{"formula": "magnesium metagermanate", "sg": "R32, rhombohedral", "case": "-2.4% biaxial strain in the (0001) plane", "xc": "SCAN", "theoretical bandgap [eV]": 3.9, "expt.": "unstrained MgGeO3 (Pbca): optical gap 5.68 eV (polycrystal, 295 K, diffuse reflectance)"}
{"formula": "PbSi2C3", "sg": "P3m1, trigonal", "xc": "GW (G0W0@PBE)", "theoretical smallest direct gap [eV]": 1.905}
{"formula": "PtCu5", "sg": "Cmmm, orthorhombic", "xc": "MEAM (force field)", "mean atomic volume [Å^3/atom]": 12}
{"formula": "HfNbTi2O8", "sg": "Cmmm, orthorhombic", "xc": "CHGNet 0.3.0 (machine-learned potential)", "mean atomic volume [Å^3/atom]": 12}
{"formula": "Li2NbBiO6", "sg": "R3, rhombohedral", "case": "-2.4% uniaxial strain along [1-100]", "xc": "PBEsol", "conduction-band effective mass [mₑ]": 0.61}
{"formula": "cubic BZO", "xc": "BLYP", "Voigt–Reuss–Hill shear modulus [GPa]": 87.41, "VRH-averaged elastic modulus E [GPa]": 217.4, "elastic modulus C11 [GPa]": 269.3, "elastic modulus C12 [GPa]": 77.28, "elastic modulus C44 [GPa]": 82.12, "expt.": "shear modulus 103 GPa (cubic perovskite), Young's modulus 243 GPa"}
{"formula": "Ge2SeTe", "case": "sheet", "xc": "GLLB-SC", "direction-averaged hole mass mh (harmonic mean) [mₑ]": 0.172}
{"formula": "SrSc2ZrO6", "sg": "R32, rhombohedral", "xc": "rigid-ion Morse (force field)", "remark": "without LO-TO splitting", "highest Γ-point phonon frequency [1/cm]": 843}
{"formula": "Ga4PN3", "sg": "P-43m, cubic", "case": "+2% biaxial strain in the (111) plane", "xc": "GFN1-xTB (tight binding)", "strain energy [meV atom⁻¹]": 6.470, "mean in-plane stress σ∥ (positive = tensile) [GPa]": 3.326}
{"formula": "Ge3Sn3N8", "sg": "Imm2, orthorhombic", "xc": "optB88-vdW", "mean atomic volume [Å^3/atom]": 12}
{"formula": "Pb3N2P2", "sg": "Pm, monoclinic", "xc": "PBE", "density of states within about 0.4 eV of the Fermi energy [states/eV per atom]": 0.295}
{"formula": "spinel ZnGa2O4", "sg": "Fd-3m", "case": "+1.2% uniaxial strain along [111]", "xc": "r²SCAN", "theoretical bandgap [eV]": 3.1}
{"formula": "La2TiFeO6", "sg": "R-3, rhombohedral", "xc": "LDA", "net magnetization [μB per atom]": 0.4}
{"formula": "In", "sg": "Pm-3m", "xc": "LDA", "density of states within about 0.2 eV of the Fermi energy [states/eV per atom]": 0.533, "average vF [10⁵ m/s]": 13.55, "elastic modulus C11 [GPa]": 99.26, "elastic modulus C12 [GPa]": 18.71, "elastic modulus C44 [GPa]": -4.45}
{"formula": "BaSrHfTiO6", "sg": "F-43m, cubic", "case": "at 5 GPa", "xc": "HSE06", "theoretical bandgap [eV]": 4.1}
{"formula": "wurtzite boron phosphide", "case": "+0.5% biaxial strain in the (0001) plane", "xc": "SCAN", "lowest optical phonon frequency at Γ (imaginary shown as negative) [1/cm]": 229.6}
{"formula": "CdMg3S2Te2", "sg": "Cmm2", "xc": "SevenNet-0 (machine-learned potential)", "bulk elastic modulus [GPa]": 41}
{"formula": "perovskite-type GdRh3B", "case": "+3% shear strain between [110] and [001]", "xc": "MACE-MPA-0 (machine-learned potential)", "strain energy [meV atom⁻¹]": 2.286, "stress in shear [GPa]": 1.616}
{"formula": "TaW2MoP4", "sg": "Cm", "case": "+1.6% biaxial strain in the (001) plane, other dimensions held", "xc": "PBEsol", "density of states within about 0.2 eV of the Fermi energy [states/eV per atom]": 0.461, "strain energy [meV atom⁻¹]": 13.38, "mean in-plane stress σ∥ (positive = tensile) [GPa]": 8.992}
{"formula": "HfZrPtP", "sg": "P2_1/m, monoclinic", "case": "on the lattice of HfZrNiP", "xc": "PBE", "density of states within about 0.2 eV of the Fermi energy [states/eV per atom]": 0.450}
{"formula": "YPt2InP", "sg": "P4/nmm", "xc": "PBE", "density of states within about 0.2 eV of the Fermi energy [states/eV per atom]": 0.690}
{"formula": "La3FeAl2O9", "sg": "Cmmm, orthorhombic", "xc": "rev-vdW-DF2", "net magnetization [μB per atom]": 0.1}
{"formula": "Co3Cu2", "sg": "Immm, orthorhombic", "case": "+0.8% uniaxial strain along [100]", "xc": "LDA", "cell length a [Å]": 2.454, "unit-cell parameter b [Å]": 3.493, "c [Å]": 12.12, "crystal density [g/cm³]": 9.711, "average nearest-neighbor distance [Å]": 2.415, "minimum distance from Cu to its nearest neighbors [Å]": 2.408}
{"formula": "In2TeP", "sg": "R-3m, rhombohedral", "xc": "SevenNet-0 (machine-learned potential)", "remark": "without LO-TO splitting", "highest Γ-point phonon frequency [1/cm]": 119}
{"formula": "HfVO4", "sg": "R-3m", "case": "on the lattice of HfZrO4", "xc": "PBEsol", "average nearest-neighbor distance [Å]": 2.149, "mean bond length between the V site and its 8 nearest neighbours [Å]": 2.148}
{"formula": "WC2", "sg": "P6_222, hexagonal", "xc": "PET-MAD-S 1.6 (machine-learned potential)", "mean atomic volume [Å^3/atom]": 9}
{"formula": "SrSn2", "sg": "P6/mmm, hexagonal", "xc": "LDA", "lowest optical phonon frequency at Γ (imaginary shown as negative) [1/cm]": -32.43}
{"formula": "Nb2AsP", "sg": "Cm, monoclinic", "xc": "PET-MAD-S 1.6 (machine-learned potential)", "energy per atom referenced to the Cc atomic arrangement [meV atom⁻¹]": 5.957}
{"formula": "fcc iridium", "xc": "CHGNet 0.3.0 (machine-learned potential)", "bulk elastic modulus [GPa]": 351, "expt.": "bulk modulus 355 GPa"}
{"formula": "Sn2N2S", "sg": "P63/mmc", "xc": "PET-OMAD-S (machine-learned potential)", "mean atomic volume [Å^3/atom]": 15}
{"formula": "FeCo2NiB4", "sg": "Pm, monoclinic", "xc": "MACE-MPA-0 (machine-learned potential)", "mean atomic volume [Å^3/atom]": 8}
{"formula": "SnMoTe4", "sg": "P2/m, monoclinic", "xc": "r²SCAN", "mean atomic volume [Å^3/atom]": 30}